## Ag10Cu2Sn3Sb [#6], uniaxial strain ε = +1.6% along [010]
DFT (PBEsol) results
atomic volume: 17.7 Å³ per atom

## zinc-blende HgSe [#216]
PBE+U results
atomic volume: 30.8 Å³ per atom
experimental value: volume = 28.07 Å³/atom (diffraction)